First-principles data

* w-BN [P63mc], -4.5% strain along [11-20], no Poisson relaxation: QSGW calculated bandgap 6.8 eV [expt.: unstrained BN (hexagonal, P63/mmc): band gap = 5.9 eV]
* Y6ZnAg [I4/mmm]: r2SCAN+SOC near-Fermi-level density of states (DOS, window half-width ≈ 0.4 eV) 1.288 states/eV per atom, enthalpy of mixing ΔH_mix from the P4/mmm end members Y3Zn and Y3Ag 3.488 meV per atom
* HfYB4 [P6/mmm], superlattice with 2/2 periodicity: r2SCAN meta-GGA electron-phonon resistivity at 300 K 14 micro-ohm cm
* NiNb [P4/nmm]: PBEsol+DMFT maximum long-time d-shell magnetic moment in the paramagnetic phase 0.121 Bohr magnetons, largest instantaneous d-shell moment m_inst 1.752 Bohr magnetons, m*/m_band 1.200
* fergusonite NbLaO4, +1.2% biaxial strain parallel to (001): r2SCAN meta-GGA calculated bandgap 4.5 eV [expt.: unstrained NbLaO4 (monoclinic fergusonite, C2/c): band gap = 4.35 eV (powder, UV-vis diffuse reflectance)]
* AgK2OBr [P4/mmm], at the lattice parameters of K2NaOBr: HSE06 hybrid DFT calculated bandgap 1.9 eV
* HgGaAlTe2Se2 [C2]: r2SCAN+D3(BJ) m_h* (harmonic average over directions) 0.295 mₑ, highest zone-center phonon frequency of the computed cell 349.7 cm^-1
* GaNaK2I4 [P2/m]: HSE06 hybrid DFT (remark: doubtful) m_h* (harmonic average over directions) 1.861 mₑ
* RhRuHf2 [Fm-3m]: SG4 near-Fermi-level density of states (DOS, window half-width ≈ 0.2 eV) 0.746 states/eV per atom, mean Fermi velocity ⟨v_F⟩ 4.143 10⁵ m/s
* Al3GaAs4 [P-43m], -3% biaxial strain parallel to (001): DFT (PBEsol) strain energy 15.00 meV per atom, half-trace of the in-plane stress tensor (compression negative) -3.600 GPa
* SnZnF6 [R-3], -1.5% biaxial strain parallel to (0001): PET-OMat-S (machine-learned potential) atomic volume 14 Å3/atom [expt.: unstrained SnZnF6 (R-3): volume = 13.55 Å³/atom (diffraction)]
* Zn3Hf [P63/mmc]: DFT (PBEsol) phonon-induced electrical resistivity parallel to the basal plane at 300 K 34.25 micro-ohm cm, e-ph resistivity at 300 K (I ∥ c) 35.89 micro-ohm cm, total EPC strength λ 0.643, average distance an electron travels between collisions at 300 K 4.763 nm
* YAu2Si2 [I4/mmm]: DFT-LDA near-Fermi-level density of states (DOS, window half-width ≈ 0.2 eV) 0.238 states/eV per atom
* MoP [P-6m2]: N12 (remark: without LO-TO splitting) maximum zone-center phonon frequency (no LO-TO splitting) 440 cm^-1 [expt.: highest zone-centre phonon = 409 cm⁻¹ (single crystal, Raman at room temperature)]
* Ga2La3 [I4/mmm], at the lattice parameters of La3Cd2: HSEsol wavenumber of the lowest-lying optical phonon at the Brillouin zone centre (negative if imaginary) 40.98 cm^-1
* TiAg [Pmma]: HSE06 hybrid DFT atomic volume 17 Å3/atom [expt.: TiAg (P4/mmm): volume = 17.17 Å³/atom (diffraction)]
* Ti3TaCN [Imm2]: DFT (PBEsol) ΔH_f -1.0 eV per atom
* InMgNO [Pmc21]: r2SCAN meta-GGA ρ 5.042 g/cm3, average nearest-neighbor distance 2.044 Å, cell length a 3.469 Å, cell length b 5.898 Å, lattice constant c 5.444 Å, mean distance d_avg of the 4 nearest atoms from the Mg site 2.033 Å
* RhVSb [F-43m], under 2.5 GPa pressure: CHGNet 0.3.0 (machine-learned potential) (remark: without LO-TO splitting) maximum zone-center phonon frequency (no LO-TO splitting) 156 cm^-1
* SnPd2La [R-3m]: SCAN+rVV10 near-Fermi-level density of states (DOS, window half-width ≈ 0.2 eV) 0.610 states/eV per atom, mean Fermi velocity ⟨v_F⟩ 5.472 10⁵ m/s
* tetragonal PdO: PBEsol+DMFT maximum long-time d-shell magnetic moment in the paramagnetic phase 0.044 Bohr magnetons, largest instantaneous d-shell moment m_inst 0.859 Bohr magnetons, m*/m_band 1.184
* ZnCuMg4 [I422]: HISS near-Fermi-level density of states (DOS, window half-width ≈ 0.4 eV) 0.293 states/eV per atom
* In2Ga3As4Sb [Cm]: optPBE-vdW ΔH_f -0.2 eV per atom
* Zn2Cd2S3Se [R3m]: evGW0@r2SCAN calculated direct band gap 2.431 eV